DFT results

| Crystal | Space group | Case | Theory | Remark | Result | experimental value |
|---|---|---|---|---|---|---|
| reidite (zirconium orthosilicate) | - | (0 0 1) facet, thickness t = 7.8 Å | DFT-PBE | - | ionization potential 7.4 eV | - |
| BaSi6 | Cmcm | - | PW91 | - | volume 20 Å³ per atom | volume 19.84 Å³/atom (293 K, diffraction) |
| hexagonal lanthanum(III) oxide | - | (0001) facet, thickness t = 18.1 Å | DFT-PBEsol | - | computed band gap 3.9 eV | bulk La2O3 (P-3m1): band gap 5.5 eV (optical edge) |
| GeSb2Se2Te2 | No. 160 | 2D sheet, 1L nanosheet | rev-vdW-DF2 | doubtful | electron affinity 5.1 eV | - |
| aluminium (Al) | - | (0 0 1) facet, thickness t = 6.0 Å | MS2 | - | work function 4.5 eV | work function 4.41 eV (fcc, (001) face) |
| orthorhombic palladium diselenide | - | - | DFT-PBE | - | volume 21 Å³ per atom | volume 21.20 Å³/atom (diffraction) |
| nickel monoboride (NiB) | No. 63 | (0 0 1) facet, thickness t = 10.4 Å | DFT-PBE | doubtful: it includes the strain energy of another functional's geometry | surface energy 2.4 J/m² | - |
| Mo2S4Se2W | No. 8 | 2D sheet, thickness of 2 layers | PBE+D3(BJ) | - | cleavage energy 0.6 J/m² | - |
| TiGa3O6 | R3 | - | DFT-PBEsol | - | net moment 0.1 μB per atom | - |
| AgCo2Cu | No. 8 | (0 1 0) facet, thickness t = 5.2 Å | DFT-PBEsol | - | density of states within about 0.2 eV of the Fermi level 1.015 states/eV per atom; spin polarisation near the Fermi level -67.20 %; largest spin moment on one atom 1.809 μB | - |
| AsBrSb4Te4 | No. 8 | 2D sheet, 1L nanosheet | MACE-MPA-0+D3(BJ) (machine-learned potential) | - | energy of formation -0.1 eV per atom | - |
| AlGa3N3P | No. 156 | - | DFT-PBEsol | - | density of states within about 0.4 eV of the Fermi level 0.068 states/eV per atom | - |
| ScCoSi | Pnma | - | DFT (LDA) | - | lattice constant a 6.345 Å; lattice constant b 3.930 Å; lattice constant c 6.634 Å; density 5.299 g/cm³; mean distance to the nearest neighbour 2.404 Å; shortest distance between two atoms 2.282 Å | a = 6.401 Å (powder, Guinier X-ray diffraction, on the paper's own axes) |
| sodium tetrathioantimonate (Na3SbS4) | No. 217 | - | DFT-r2SCAN | - | static permittivity 15 | - |
| Ba2ClP | No. 166 | - | HSE06@PBE | - | computed smallest direct gap 1.929 eV | - |
| matlockite-type BaClF | - | - | DFT-PBEsol | - | computed band gap 5.3 eV | - |